At the DFT (r2SCAN) level, karrooite (MgTi2O5) (space group Cmcm) (-2% biaxial strain in the (100) plane) shows a V/N of 11.1 Å³/atom. Experiment gives unstrained MgTi2O5 (Cmcm) a volume of 11.37 Å³/atom (diffraction). At the DFT (PBEsol) level, GaB4P5 (space group Cm) ((001) in-plane biaxial strain of +1.2%) shows a distance from phosphorus to the furthest atom in its first coordination sphere of 2.035 Å and a lattice strain perpendicular to the (001) planes of -0.511 %. According to PET-OMAD-S (machine-learned potential), Al8CuRuMo2 (space group Pmm2) ((001) in-plane biaxial strain of -1%) has an E_strained − E_unstrained of 3.295 meV per atom and a mean in-plane stress (negative in compression) of -3.080 GPa. According to DFT (PBE), ordered Si0.5Ge0.25Sn0.25 (space group P-4m2) ((001) in-plane biaxial strain of -1.5%) (remark: doubtful: the gap is so narrow that the bands may be crossed or inverted) has a calculated lowest direct bandgap of 0.237 eV.